Calculated properties

PET-MAD-S 1.6 (machine-learned potential) predicts that GeSi3O8 (Immm) (-1.5% biaxial strain in the (001) plane) has an average volume per atom of 8 Å³ per atom. GGA-PBE gives La2Mn2O3Se2 (I4/mmm) (spins alternating (101) planes) an average volume per atom of 18 Å³ per atom. Experiment gives unstrained Au (Fm-3m) a volume of 16.88 Å³/atom (293 K, diffraction). PET-OMAD-S (machine-learned potential) predicts that cubic Au (gold) (Fm-3m) (+0.8% isotropic strain within the (001) plane) has an average volume per atom of 17 Å³ per atom. PET-OMat-S (machine-learned potential) predicts that monoclinic Na2VF6 (C2/m) has an average volume per atom of 15 Å³ per atom. AM05 predicts that trigonal TiMoCN (P3m1) has an average volume per atom of 10 Å³ per atom. PET-OMat-S (machine-learned potential) gives Nb2Ti2CN3 (Cmmm) (-2.25% uniaxial strain along [001]) an average volume per atom of 10 Å³ per atom. In the lab, GeZr3O8 (I-42m) shows a volume of 10.91 Å³/atom (diffraction). r²SCAN predicts that tetragonal GeZr3O8 (I4/mmm) has an average volume per atom of 11 Å³ per atom. SevenNet-l3i5 (machine-learned potential) predicts that trigonal Pb4HgSnTe6 (P-3m1) has an average volume per atom of 34 Å³ per atom.